Calculated properties

[DFT (PBEsol)] rhombohedral Co₃Ni₂Si₁₀ (R3̄m), gold on the nickel site, doped with 16.7% gold: density of states within about 0.4 eV of the Fermi level = 0.231 states/eV per atom
[DFT (PBE)] tetragonal TiMoN (I4₁md), (110)-oriented surface, d_slab = 4.4 Å: density of states within about 0.2 eV of the Fermi level = 1.009 states/eV per atom
[PBE+D3(BJ)] 2H-SnS₂, antimony on the tin site, -1.6% (0001) epitaxial strain, dopant fraction 1/18: computed widest gap near the Fermi level = 0.910 eV, computed gap between filled and empty levels = 0.000 eV [measured: SnS2 (P-3m1): band gap = 2.21 eV (single crystal, grown by chemical vapor transport)]
[DFT (PBE)] cubic ordered K₀.₅Li₀.₅Ti₂O₄ (F4̄3m), neutral oxygen self-interstitial, vs. pure elements, 28 atoms/cell: defect formation energy = -3.4 eV
[DFT (PBEsol)] monoclinic ordered In₀.₄Ga₀.₄Al₀.₂P (Cm), neutral phosphorus monovacancy (next to 2 Ga and 2 In), vs. pure elements, 30 atoms/cell: defect formation energy = 2.7 eV
[DFT (r2SCAN)] orthorhombic TiO₂ (Pnma), niobium on the titanium site, site fraction 1/8: computed widest gap near the Fermi level = 3.192 eV, computed gap between filled and empty levels = 0.000 eV [measured: undoped TiO2 (phase not stated): band gap = 3.05 eV (above 800 K)]
[DFT (PBE)] hexagonal NbSe₂ (P6₃/mmc) (remark: doubtful: it includes the strain energy of another functional's geometry): energy of formation = -0.8 eV per atom
[DFT (PBE)] orthorhombic ordered In₀.₅Ga₀.₂₅Al₀.₂₅As (Pmm2), neutral aluminum monovacancy, calculated in a cell of 32 atoms (remark: doubtful: the moment doesn't fit the electron count, so bands are partly filled on this k-mesh): net spin moment of the cell = 1.442 μB, largest spin moment on one atom = 0.079 μB
[DFT (PBE)] rock-salt MnO, (001)-oriented surface, d_slab = 11.1 Å (remark: not the ground state): net moment = 2.4 μB per atom
[DFT (PBEsol)] L10 PdAu, (110)-oriented surface, d_slab = 12.0 Å (remark: doubtful): density of states within about 0.2 eV of the Fermi level = 0.730 states/eV per atom
[DFT (LDA)] wurtzite InP (P6₃mc): energy of formation = -0.2 eV per atom [measured: InP (F-43m): formation enthalpy = -75 kJ/mol (298 K, thermochemical tables)]
[DFT (PBEsol)] tetragonal Cs₂RbI₃ (I4/mmm), (110)-oriented surface, d_slab = 15.1 Å: ionization potential = 5.5 eV
[DFT (LDA)] tetragonal CaMoO₄ (I4₁/a), tantalum on the molybdenum site, doped with 10% tantalum: lattice constant a = 5.140 Å, lattice constant c = 11.02 Å, mean distance from the doped site to its 4 nearest neighbours = 1.861 Å, change in volume per atom = -0.162 %
[DFT (PBEsol)] PbO, two-dimensional crystal: electron affinity = 2.1 eV
[PET-OMAD-S (machine-learned potential)] InGaPAs (P-4m2), Mg substituting for Ga, under +1.5% of biaxial strain in the (001) plane (on the ordered crystal's own axes), 1 in 8: substitution energy = 0.1 eV
[DFT (PBE)] tetragonal Zn₈La₄C₄AsP₃ (I4mm): density = 5.731 g/cm³, mean distance to the nearest neighbour = 2.291 Å, lattice constant a = 7.986 Å, lattice constant c = 11.76 Å, mean distance from P to its 8 nearest neighbours = 2.855 Å, mean distance from As to its 8 nearest neighbours = 2.899 Å
[DFT (r2SCAN)] trigonal TaNbN (P31m), oxygen on the nitrogen site (site 1 of 2), site fraction 1/9: substitution energy = -0.5 eV
[DFT (LDA)] α-Ta₂C (P3̄m1): density of states within about 0.4 eV of the Fermi level = 0.281 states/eV per atom
[MEAM (force field)] tetragonal CoPd (P4/mmm): volume = 13 Å³ per atom
[PET-MAD-S 1.6 (machine-learned potential)] Zr2Mo3WN6 (Cm): energy of formation = -0.8 eV per atom
[SCAN] hexagonal Na₆HgSb (P6̄m2), neutral interstitial oxygen atom, calculated in a cell of 24 atoms: density of states within about 0.4 eV of the Fermi level = 0.331 states/eV per atom
[DFT (PBE)] monoclinic HfSnGe₂Si₂N₈ (Pm) (remark: doubtful): energy of formation = -0.5 eV per atom
[DFT (PBEsol)] ScAuGe (P63mc), (10-10) surface, 14.9 Å film: density of states within about 0.2 eV of the Fermi level = 0.409 states/eV per atom
[DFT (PBEsol)] ZrO₂, (101)-oriented slab, approximately 15 Å thick: ionization potential = 6.8 eV